DFT results

stannite-type CFTSe, ε_[110] = -0.5%, uniaxial; DFT-PBEsol; a-axis lattice constant: 5.658 Å; length of lattice vector c: 11.12 Å; ρ: 5.760 g/cc; mean nearest-neighbor separation: 2.402 Å; minimum distance from Sn to its nearest neighbors: 2.635 Å; distance from tin to the furthest atom in its first coordination sphere: 2.639 Å [measured: unstrained Cu2FeSnSe4 (tetragonal, I-42m): a = 5.694 Å, density = 5.59 g/cm³ (calculated from X-ray cell)]
Ge2Bi2Te5 in Cm; DFT-r2SCAN; a-axis lattice constant: 13.78 Å; lattice constant b: 6.174 Å; length of lattice vector c: 9.723 Å; ρ: 6.632 g/cc; mean nearest-neighbor separation: 2.846 Å; conventional-cell β: 133.3 deg [measured: Ge2Bi2Te5 (trigonal, P-3m1): density = 7.17 g/cm³ (293 K, from X-ray cell)]
NaLiTa2O6 in R3; DFT-PBE; a-axis lattice constant: 5.398 Å; length of lattice vector c: 13.89 Å; ρ: 6.931 g/cc; mean nearest-neighbor separation: 2.001 Å; minimum distance from Na to its nearest neighbors: 2.320 Å; distance from sodium to the furthest atom in its first coordination sphere: 2.581 Å
TiTaW2 in P-3m1; DFT-PBEsol; a-axis lattice constant: 4.500 Å; length of lattice vector c: 11.02 Å; ρ: 15.38 g/cc; mean nearest-neighbor separation: 2.711 Å; minimum distance from Ta to its nearest neighbors: 2.701 Å; distance from tantalum to the furthest atom in its first coordination sphere: 3.179 Å
Ba2MgB6O12 in R-3; DFT-PBE; a-axis lattice constant: 7.151 Å; length of lattice vector c: 17.07 Å; ρ: 3.663 g/cc; mean nearest-neighbor separation: 1.531 Å; minimum distance from O to its nearest neighbors: 1.330 Å; distance from oxygen to the furthest atom in its first coordination sphere: 1.418 Å [measured: a = 7.094, c = 16.721 Å (single crystal, single-crystal X-ray diffraction)]
alpha-nickel(II) sulfide, ε_[1-100] = +1%, uniaxial; DFT-PBEsol; a-axis lattice constant: 3.426 Å; length of lattice vector c: 5.070 Å; ρ: 5.900 g/cc; mean nearest-neighbor separation: 2.335 Å; minimum distance from S to its nearest neighbors: 2.335 Å; distance from sulfur to the furthest atom in its first coordination sphere: 2.355 Å [measured: unstrained NiS (B8_1 (NiAs type), P63/mmc): a = 3.437, c = 5.35 Å; unstrained NiS (NiAs type, P63/mmc): density = 5.5 g/cm³]
PbSi3CGe3 in Pmm2; DFT-PBEsol; a-axis lattice constant: 3.608 Å; lattice constant b: 7.981 Å; length of lattice vector c: 5.397 Å; ρ: 5.572 g/cc; mean nearest-neighbor separation: 2.219 Å; minimum distance from C to its nearest neighbors: 1.938 Å
VTiNbO6 in Cm; DFT-PBE; a-axis lattice constant: 14.52 Å; lattice constant b: 3.021 Å; length of lattice vector c: 4.813 Å; ρ: 4.529 g/cc; mean nearest-neighbor separation: 1.950 Å; conventional-cell β: 91.70 deg
CsAlSiO4 in Pna21; DFT-PBEsol; a-axis lattice constant: 9.012 Å; lattice constant b: 9.402 Å; length of lattice vector c: 5.424 Å; ρ: 3.642 g/cc; mean nearest-neighbor separation: 1.853 Å; minimum distance from Al to its nearest neighbors: 1.742 Å [measured: a = 8.875, b = 9.414, c = 5.435 Å (single crystal, single-crystal X-ray diffraction, on the paper's own axes)]
ordered Hf0.375Zr0.625N in P-6m2, ε_[0001] = -1.5%, uniaxial; DFT-r2SCAN; a-axis lattice constant: 3.175 Å; length of lattice vector c: 21.52 Å; ρ: 9.754 g/cc; mean nearest-neighbor separation: 2.267 Å; minimum distance from Hf to its nearest neighbors: 2.256 Å; distance from hafnium to the furthest atom in its first coordination sphere: 2.258 Å
KAgBr2 in P-3m1, at 3 GPa; DFT-r2SCAN; a-axis lattice constant: 4.154 Å; length of lattice vector c: 7.190 Å; ρ: 4.741 g/cc; mean nearest-neighbor separation: 2.931 Å; minimum distance from K to its nearest neighbors: 3.148 Å; distance from potassium to the furthest atom in its first coordination sphere: 3.595 Å
Cu2CdSnO4 in P-3m1, at 8 GPa; DFT-PBEsol; a-axis lattice constant: 3.288 Å; length of lattice vector c: 11.51 Å; ρ: 6.503 g/cc; mean nearest-neighbor separation: 1.875 Å; minimum distance from O to its nearest neighbors: 1.737 Å; distance from oxygen to the furthest atom in its first coordination sphere: 1.837 Å
VHI in P63/mmc; DFT-PBE; a-axis lattice constant: 4.800 Å; length of lattice vector c: 7.143 Å; ρ: 4.168 g/cc; mean nearest-neighbor separation: 2.114 Å; minimum distance from V to its nearest neighbors: 1.786 Å; distance from vanadium to the furthest atom in its first coordination sphere: 1.786 Å
HfPtSe2Te2 in P2/m, at 1.5 GPa; DFT-r2SCAN; a-axis lattice constant: 6.388 Å; lattice constant b: 3.840 Å; length of lattice vector c: 6.214 Å; ρ: 8.572 g/cc; mean nearest-neighbor separation: 2.635 Å; minimum distance from Pt to its nearest neighbors: 2.547 Å
2H-silicon carbide; DFT-PBE; a-axis lattice constant: 3.092 Å; length of lattice vector c: 5.074 Å; ρ: 3.170 g/cc; mean nearest-neighbor separation: 1.893 Å [measured: a = 3.079, c = 5.053 Å (2H wurtzite, single crystal, X-ray diffraction), density = 3.2 g/cm³ (2H wurtzite, single crystal, X-ray density, X-ray diffraction)]
B-niobium(V) oxide, ε_[100] = -0.5%, uniaxial; DFT-PBEsol; a-axis lattice constant: 12.72 Å; lattice constant b: 4.894 Å; length of lattice vector c: 5.557 Å; ρ: 5.265 g/cc; mean nearest-neighbor separation: 1.861 Å; minimum distance from O to its nearest neighbors: 1.805 Å [measured: Nb2O5 (C2/c): a = 12.73 Å (crystal structure determination, on the paper's own axes); unstrained Nb2O5 (B, C2/c): density = 5.29 g/cm³ (X-ray)]